Simulation summary

orthorhombic CHfN2Nb2 (Imm2, no. 44), -2.4% [010] uniaxial strain; PET-MAD-S 1.6 (machine-learned potential); volume per atom 11.2 Å^3/atom
MoB2 (P63/mmc), at 16 GPa; DFT (PBE); volume per atom 8.8 Å^3/atom [measured: MoB2 (P6/mmm) at ambient pressure: volume 8.27 Å³/atom (diffraction)]